According to r2SCAN meta-GGA, TaSbSe<sub>5</sub> (space group Cmmm) (under an applied pressure of 20 GPa) has a calculated E<sub>g</sub> of 0.00 eV.

At the GGA-PBEsol level, LiMgNdHg (space group F-43m) (remark: not the ground state) shows a volume per atom of 23.4 Å³/atom.

At the GGA-PBEsol level, NaMgBO<sub>3</sub> (space group C2/c) (+0.5% [100] uniaxial strain) (remark: doubtful) shows a direction-averaged hole mass m<sub>h</sub> (harmonic mean) of 1.605 mₑ.

At the DFT-LDA level, Cd<sub>2</sub>Mn<sub>3</sub>O<sub>8</sub> (space group C2/m) (+3% equibiaxial strain in (010), other strain components zero) shows a mean nearest-neighbour distance of 1.934 Å, a d<sub>min</sub>(O–first shell) of 1.840 Å and a maximum distance from O to its first-shell neighbors of 1.962 Å.

According to LAK, HfMoS<sub>5</sub> (space group I4mm) (under an applied pressure of 3 GPa) has a calculated E<sub>g</sub> of 0.00 eV.

According to GGA-PBEsol, L10 NiFe has a lattice parameter a of 2.468 Å, a lattice constant c of 3.534 Å, a mass density of 8.835 g/cm^3, a mean nearest-neighbour distance of 2.468 Å, a d<sub>min</sub>(Ni–first shell) of 2.468 Å and a maximum distance from Ni to its first-shell neighbors of 2.484 Å. As measured, NiFe (P4/mmm) has a = 2.533, c = 3.582 Å (tetrataenite, tetraauricupride type, primitive tetragonal cell, Z=1). As measured, NiFe (tetrataenite, P4/mmm) has a density of 8.275 g/cm³ (calculated from cell).

According to PET-OMAD-S (machine-learned potential), NbMoAs<sub>2</sub> (space group Pmm2) (+1% (010) biaxial strain) has a volume per atom of 16.6 Å³/atom.

According to DFT-LDA, h-boron nitride (+1.6% [11-20] uniaxial strain) has an electron effective mass of 0.44 mₑ.

According to DFT-LDA, MnBi<sub>2</sub>Te<sub>4</sub> (space group R-3m) has a largest atomic spin magnetic moment of 4.356 Bohr magnetons. When it is measured, the ordered moment is 4.04 μB (for Mn, 10 K, neutron powder diffraction).

At the GGA-PBE level, BaSc<sub>2</sub>SnO<sub>6</sub> (space group P4/mmm) (in the unit cell of BaAl<sub>2</sub>SnO<sub>6</sub>) shows a DOS within ~0.2 eV of E<sub>F</sub> of 0.306 states/eV per atom.

According to GGA-PBE, Bi2RuGaO6 (space group P4/mmm) (at 8 GPa) has a net magnetization of 0.11 Bohr magnetons per atom.

At the GGA-PBEsol level, spinel titanium(IV) sulfide shows a lattice parameter a of 9.616 Å, a mass density of 3.346 g/cm^3, a mean nearest-neighbour distance of 2.407 Å, a d<sub>min</sub>(Ti–first shell) of 2.407 Å and a maximum distance from Ti to its first-shell neighbors of 2.407 Å. When TiS2 (P-3m1) is measured, the density is 3.21 g/cm³ (polycrystal).

According to WC, Hf2N2Te (space group P-3m1) has a DOS within ~0.2 eV of E<sub>F</sub> of 0.120 states/eV per atom.

According to PBE+D3, KBiO<sub>2</sub> (space group R-3m) has an electron effective mass of 0.34 mₑ.

According to GGA-PBEsol, TaWC (space group P3m1) (in the unit cell of TaNbC) has a calculated E<sub>g</sub> of 0.00 eV.

At the DFT-LDA level, Sc2O3 (space group P6/mmm) (on the lattice of Y2O3) shows a calculated E<sub>g</sub> of 1.20 eV. In experiments on unstrained Sc2O3 (Ia-3), the band gap is 6.0 eV (approximate).

According to GGA-PBE, RuCo<sub>5</sub> (space group P2/m) (+0.5% [010] uniaxial strain) has a net magnetization of 1.40 Bohr magnetons per atom.

According to PET-OMat-S (machine-learned potential), Zr<sub>3</sub>N<sub>2</sub> (space group R3m) has a formation energy from the elements of -1.43 eV per atom.

At the DFT-LDA level, GeSn<sub>5</sub> (space group P3m1) (-4.5% [0001] uniaxial strain) shows a DOS within ~0.2 eV of E<sub>F</sub> of 0.112 states/eV per atom.

At the optB88-vdW level, AgBiO<sub>2</sub> (space group P4mm) shows a volume per atom of 15.6 Å³/atom.

At the PBE+D3(BJ) level, pyrite-type RuS2 (space group Pa-3) shows a volume per atom of 14.6 Å³/atom. Measurements on it find a volume of 14.72 Å³/atom (diffraction).

According to MACE-MPA-0 (machine-learned potential), La3Sn2N3O4 (space group Immm) has a lowest q = 0 optical phonon frequency ν<sub>opt</sub> (minus sign if imaginary) of -173.8 cm-1.

At the PET-MAD-S 1.6 (machine-learned potential) level, SnSi5Ge6 (space group P3m1) shows an elastic stiffness coefficient c<sub>44</sub> of 36.67 GPa, a Poisson's ratio ν<sub>H</sub> in the Hill approximation of 0.259, an empirically estimated Vickers hardness of 6.308 GPa, a polycrystalline longitudinal sound velocity of 5.482 km s⁻¹, a transverse wave speed c<sub>T</sub> in a polycrystalline solid of 3.129 km s⁻¹ and a θ<sub>D</sub>^el of 366.5 K.

According to GGA-PBE, FeTeS (space group Pmn21) (+4.5% shear strain between [001] and [100]) has a lowest q = 0 optical phonon frequency ν<sub>opt</sub> (minus sign if imaginary) of 122.0 cm-1.